| Formula | Space group | System | experimental value | Functional | Remark | Result |
|---|---|---|---|---|---|---|
| Ca2LaNbO6 | R3 | - | - | RS-DDH | - | calculated min. direct gap 6.108 eV |
| AlYO$_3$ | R$\bar{3}$c | under biaxial strain of -1.2% in the (0001) plane | - | B3PW91 | - | calculated min. direct gap 7.216 eV |
| cubic BAs | F-43m | -2% uniaxial strain along [001] | unstrained BAs (F-43m): smallest direct gap 4.12 eV (298 K, ellipsometry) | TASK | - | calculated min. direct gap 3.197 eV |
| CsRb5Au2Br4 | C2/m | -1.5% biaxial strain in the (001) plane | - | evGW@r2SCAN | - | calculated min. direct gap 6.016 eV |
| CaAl2Si2-type Mg$_2$BaAs$_2$ | - | - | - | GLLB-SC | - | calculated min. direct gap 2.799 eV |
| GaCd$_2$AgTe$_4$ | I$\bar{4}$2m | - | - | HSEsol+SOC | - | calculated min. direct gap 0.982 eV |
| ZrS | I4$_1$md | - | - | GFN1-xTB (tight binding) | doubtful: the gap is so narrow that the bands may be crossed or inverted | calculated min. direct gap 0.105 eV |
| In$_2$Al$_2$PAsSb$_2$ | Fmm2 | +1% axial strain in the [100] direction | - | HSE06 hybrid DFT | - | calculated min. direct gap 0.928 eV; strain energy 0.750 meV per atom; stress along the uniaxial loading direction (positive for tension) 0.858 GPa |
| Cd$_2$MgTe$_3$ | P3m1 | - | - | DFT (PBEsol) | - | calculated min. direct gap 1.001 eV |
| CdBeZn2S4 | P3m1 | +2.25% shear strain between [1-100] and [0001] | - | HISS+SOC | - | calculated min. direct gap 3.422 eV |
| LaHBrI | R3m | under an applied pressure of 1 GPa | - | r2SCAN0 | - | calculated min. direct gap 5.428 eV |
| BaMg2S3 | P-3m1 | - | - | optB88-vdW | - | calculated min. direct gap 2.222 eV |
| SO$_3$ | P2$_1$/c | under biaxial strain of +0.75% in the (001) plane | - | HSE06+D3(BJ) | - | calculated min. direct gap 7.819 eV; strain energy 0.221 meV per atom; average in-plane stress (σ$_{xx}$ + σ$_{yy}$)/2 (tensile > 0) 0.348 GPa |
| TaO$_2$F | Imma | - | TaO2F (perovskite-type with empty A site, Pm-3m): band gap 4.1 eV (powder, diffuse reflectance) | HISS | - | calculated min. direct gap 4.950 eV |
| InScSe$_2$ | R3m | - | - | HISS | - | calculated min. direct gap 2.247 eV |
| tetragonal GeO$_2$ | - | +2% axial strain along [001] at fixed cross-section | unstrained GeO2 (rutile, P42/mnm): band gap 4.68 eV | SG4 | - | calculated min. direct gap 1.255 eV |
| Al$_2$GaScN$_4$ | Cmmm | under an applied pressure of 12 GPa | - | HSEsol | - | calculated min. direct gap 3.496 eV |
| SnSSe | P3m1 | - | - | DD-RSH-CAM | - | calculated min. direct gap 1.980 eV |
| ZnGeO3 | Amm2 | - | - | PBE0+SOC | - | calculated min. direct gap 4.114 eV |
| CdMgSe$_2$ | P$\bar{4}$m2 | lattice fixed to that of MgCdS$_2$ | - | r2SCAN meta-GGA | - | calculated min. direct gap 2.494 eV |
| Cd2Zn5STe6 | R3m | - | - | TM | - | calculated min. direct gap 0.452 eV |
| Li$_2$TeO$_3$ | P321 | - | - | DD-r2SCANH | - | calculated min. direct gap 5.734 eV |
| Ba2AgAs | Fm-3m | - | - | HSE06 hybrid DFT | - | calculated min. direct gap 0.871 eV |
| RbYIn2F6 | R3 | - | - | HISS | - | calculated min. direct gap 4.567 eV |
| CdLiPTe$_4$ | I$\bar{4}$ | - | - | DD-RSH-CAM | - | calculated min. direct gap 2.063 eV |
| H$_5$NCl$_2$ | Imm2 | - | - | DD-PBE0 | - | calculated min. direct gap 9.070 eV |
| Ca4TiN4 | P-1 | - | - | r2SCAN+rVV10 | - | calculated min. direct gap 2.037 eV |
| Al$_3$Ga$_2$As$_3$Sb$_2$ | Imm2 | (001) plane strained biaxially by +3%, remaining dimensions unchanged | - | DFT (PBEsol) | - | calculated min. direct gap 0.433 eV |
| Rb2AuCuS2 | C2/m | - | - | r2SCAN meta-GGA | - | calculated min. direct gap 1.717 eV |
| TlHSe | Pm | lattice fixed to that of CsHSe | - | PBE0 | - | calculated min. direct gap 2.859 eV |
| Mg$_2$GeSiP$_4$ | I$\bar{4}$ | - | - | DFT (PBEsol) | - | calculated min. direct gap 1.290 eV |
| HfCu$_2$Rb$_2$S$_4$ | C222 | - | - | HSEsol | - | calculated min. direct gap 3.489 eV |